Experiment gives ZnGeAs2 (I-42d) a volume of 22.40 Å³/atom (diffraction). According to PET-OMat-S (machine-learned potential), chalcopyrite ZnGeAs2 in I-42d has a cell volume per atom of 24 Å3/atom. According to PET-OMat-S (machine-learned potential), orthorhombic CNTi2 in Imm2 has a cell volume per atom of 10 Å3/atom. According to PET-MAD-S 1.6 (machine-learned potential), hexagonal Ag2BiSn intermetallic in P-6m2 has a cell volume per atom of 24 Å3/atom. At the MACE-MPA-0 (machine-learned potential) level, monoclinic ordered Ta1.5Nb0.5O5 in Pm shows a cell volume per atom of 14 Å3/atom.